Calculations on chalcopyrite AgFeSe2 with r2SCAN yield a mean atomic volume of 24 A^3/atom.
Calculations on Cs2TiCl4Br2 in C2/m with LDA (remark: doubtful: it includes the strain energy of another functional's geometry) yield a ΔHf of -2.0 eV/atom.
Calculations on Si2SO3 in C2 with r2SCAN yield a density ρ of 2.273 g cm⁻³, a mean distance to the closest neighbouring atom of 1.698 Å, a lattice parameter a of 8.839 Å, a cell length b of 4.840 Å, a c-axis lattice parameter of 5.360 Å and a conventional unit cell angle β of 119.8 °.
With r2SCAN, we obtain for D022 VAl3 (-0.8% uniaxial strain along [100]) a c-axis lattice parameter of 8.249 Å, a density ρ of 3.807 g cm⁻³, a mean distance to the closest neighbouring atom of 2.641 Å, a d_min(Al–first shell) of 2.641 Å, a maximum distance from Al to its first-shell neighbors of 2.792 Å and an average transverse strain of 0.202 %. In the lab, unstrained VAl3 (I4/mmm) shows a = 3.78, c = 8.321 Å (diffraction).
Calculations on SrAu2GaSn in Imm2 with r2SCAN-L yield a DOS within ~0.2 eV of EF of 0.463 states/eV per atom.
Calculations on La4NiPt3Bi4 in P-43m with PBEsol yield a ΔHf of -0.9 eV/atom.
With HSE06, we obtain for PbMg3SeTe3 in Pmm2 a calculated direct gap Eg,dir of 2.474 eV.
Calculations on NaIrS2 in R-3m with PBEsol (remark: doubtful) yield a total (electronic + ionic) dielectric constant of 13.
Calculations on MoIrGeSi in P4mm with PBEsol yield an electrical resistivity at 300 K of 29 uOhm cm.
With CAM-B3LYP, we obtain for phenacite-type Ge3N4 (+1.2% shear strain between [1-100] and [11-20]) a calculated VBM–CBM gap of 7.0 eV.
With r2SCAN+rVV10, we obtain for Hf2ReS3Te3 in P3m1 a mean atomic volume of 25 A^3/atom.
With PBE0-1/3+SOC, we obtain for In2Ga2Al3As7 in R3m (on the lattice of In2Ga2Al3P7) a calculated VBM–CBM gap of 2.3 eV.
With optB88-vdW, we obtain for Ga5P3As2 in Imm2 a conduction-band effective mass of 0.06 m_0.
Calculations on AsFCl2 in Cm (at 6 GPa) with HSE06+D3(BJ) yield a lowest optical-branch frequency at the BZ center (negative for an imaginary mode) of 98.68 1/cm.
With PBEsol, we obtain for Rh2CdGa3 in Fmmm a ΘD (elastic) of 321.5 K.
Calculations on Ba2SrInN in P4/mmm with MS-PBEl yield a mean atomic volume of 34 A^3/atom.